- orthorhombic InSe (indium monoselenide) (Pnnm, orthorhombic), (010) surface plane, 16.7-Å-thick slab: HSEsol (remark: doubtful: the k-mesh, or the interpolation on it, may be too coarse) workfunction 4.69 eV; vs observed: InSe (R3m): work function = 4.5 eV ((001) face, XPS secondary-electron cutoff)
- trigonal InBP2 (P3m1, trigonal), (11-20) surface plane, 3.6-Å-thick slab: GGA-PBEsol ionization potential 5.30 eV
- Cr3Si (Pm-3n), neutral Si vacancy, 32-atom cell: LDA D(E) averaged from about 0.4 eV below to about 0.4 eV above E_F 0.674 states/eV per atom
- rhombohedral Hf3Zr2N5 (R-3m, rhombohedral), O(N) (next to 6 Hf), 20% O-doped: GGA-PBE a 3.231 Å, mean dopant-site bond length (CN = 6) 2.324 Å, atomic volume change ΔΩ/Ω_0 0.344 %
- orthorhombic In2GaAlSb4 (Pmm2, orthorhombic): GGA-PBEsol calculated band-gap energy 0.19 eV
- bcc niobium, Ti(Nb), on 1 of 32 sublattice sites: GGA-PBE D(E) averaged from about 0.4 eV below to about 0.4 eV above E_F 1.415 states/eV per atom
- Si8GeC5Sn2 (P3m1): MACE-MPA-0 (machine-learned potential) cell volume per atom 14.8 Å3/atom
- cubic InN (indium nitride) (F-43m, cubic), (110) surface plane, 7.1-Å-thick slab: PET-OMAD-S (machine-learned potential) E_surf 1.44 J m-2
- trigonal Zn2SSe (P3m1, trigonal), (11-20) surface plane, 3.9-Å-thick slab: HSE06@PBE calculated band-gap energy 3.93 eV
- rhombohedral NaBiS2 (sodium bismuth sulfide) (R-3m, rhombohedral), (11-20) surface plane, 8.0-Å-thick slab: PBE+D3 CBM depth below vacuum 2.86 eV
- Mo2C (Pbcn), (010) surface, 12.1 Å film: GGA-PBE D(E) averaged from about 0.2 eV below to about 0.2 eV above E_F 0.658 states/eV per atom
- cubic LiBaH3 (lithium barium hydride) (Pm-3m, cubic): r²SCAN directional harmonic mean hole mass ⟨1/m_h*⟩⁻¹ 0.393 mₑ